Computed values

Q: What does PBE give for In3La7Ba2N3 in Cmmm?
A: The formation energy per atom is -0.8 eV per atom.

Q: What does r²SCAN+rVV10 give for NaTe2O4Cl in P4/mmm?
A: The mass density is 5.31 g cm⁻³, the energy relative to the most stable decomposition products is 104 meV atom⁻¹ and the cohesive energy is 3.63 eV per atom.

Task: estimate the r²SCAN result for La4Ba3O9 in P-3m1.
Answer: magnetization M 0.0 μ_B/atom

Task: estimate the r²SCAN result for GaN: the GaN(10−10) surface with 2 O and 1 H added, and 1 N removed, structure 05125d.
Answer: ΔE vs. initial structure -0.36 eV

Q: What does r²SCAN+rVV10 give for PtGeP in Pbca?
A: The volume is 17 Å³/atom.

Q: What does PBEsol give for ⅔ CF3 + ⅓ P on Ge(111)?
A: The grafting energy E_graft is 0.676 eV per site.

Task: estimate the r²SCAN result for a neutral O vacancy in NbMnSr2O6 in I4/m.
Answer: vacancy-induced Δμ_tot 0.24 μ_B

Q: What does r²SCAN+rVV10 give for AuAgO2 in C2/m?
A: The magnetization M is 0.0 μ_B/atom.

Task: estimate the DFT code (PBE-D3) result for HF in the presence of O=C(O)C(F)(F)C(F)(F)F at 20000 Pa and 235 °C (remark: the pressure is the additive's, beside 1,000 Pa of HF).
Answer: helper saddle energy (nitride) -0.66 eV, ratio of additive-assisted to total nitride etch rate 0.96, energy of the additive-mediated transition state on the oxide surface 0.04 eV, log₁₀ of the etch rate R_nitride in nm·min⁻¹ 0.75 and log (base 10) of the selectivity factor for nitride 4.48

Task: estimate the VASP (PBEsol with hybrid band edges) result for CuGaS2 grown in a hydrogen ambient (10^−1.5 bar, 675 °C, anion share 1, Cu share 1) with Be at a doping level of 10^18.5 cm⁻³ and given a post-growth anneal at 375 °C (remark: hydrogen from H2 or its compound with the anion, whichever gives it the lower chemical potential).
Answer: log10 of the hole concentration in cm⁻³ 16.71, log10 of the compensating charge density in cm⁻³ 18.81 and solute supersaturation Δμ -0.316 eV

Q: What does r²SCAN give for InTh2As in P4/mmm?
A: The mass density is 9.04 g cm⁻³, the cohesive energy is 5.14 eV per atom and the N(EF) is 0.433 per eV per atom.

Task: estimate the r²SCAN result for Fe2PrBaSi6 in P4mm (non-spin-polarized).
Answer: volume 17 Å³/atom

Task: estimate the VASP (PBEsol) result for 4H-SiC, doped with 10^20.2 cm⁻³ Al, grown at 2000 °C with anion share 1.
Answer: log10 of the hole concentration in cm⁻³ 19.77, acceptor ionization energy 0.160 eV, log10 of the compensating charge density in cm⁻³ 16.11 and solute supersaturation Δμ -0.329 eV

Q: What does our DFT code (PBEsol) give for MgO: MgO with 4 H added and 1 Mg removed, in charge state +2, structure ef81d2?
A: The ΔE vs. initial structure is 0.03 eV.

Q: What does r²SCAN give for ramsdellite titanium dioxide?
A: The volume is 11 Å³/atom.
As measured, it has a volume of 11.43 Å³/atom (diffraction).

Task: estimate the r²SCAN result for BaCO3 in Pmmn.
Answer: calculated Eg^dir 5.32 eV

Task: estimate the G0W0 with spin-orbit coupling result for MgPoO3 in Pnma.
Answer: calculated band gap Eg 3.9 eV

Task: estimate the r²SCAN+rVV10 result for RbLi2Sb in Fm-3m.
Answer: calculated band gap Eg 1.5 eV

Task: estimate the DD-r²SCANH result for Mg7H4P6O24 in P-1.
Answer: calculated band gap Eg 9.7 eV

Q: What does r²SCAN give for Cs2Ag2GeS4 in P2/c?
A: The magnetization M is 0.0 μ_B/atom.

Task: estimate the r²SCAN+rVV10 result for BeKPS4 in I-4.
Answer: volume 23 Å³/atom

Q: What does our DFT code (PBEsol) give for Si: the Si(001) surface with 1 Ge and 2 Si added, structure 9a30ec?
A: The ΔE vs. initial structure is -0.82 eV.

Task: estimate the HSE06 defect energies with mass action result for WS2:Nb (27% WSe2, [Nb] = 10^20.7 cm⁻³, growth temperature 1100 °C, anion share 0.7).
Answer: log10 of the hole concentration in cm⁻³ 20.70, log₁₀ solid solubility (cm⁻³) 20.73 and solute supersaturation Δμ -0.0188 eV

Q: What does r²SCAN+rVV10 give for potassium trichloride (KCl3) in Pbca?
A: The mass density is 2.18 g cm⁻³, the energy relative to the most stable decomposition products is 14 meV atom⁻¹ and the cohesive energy is 2.48 eV per atom.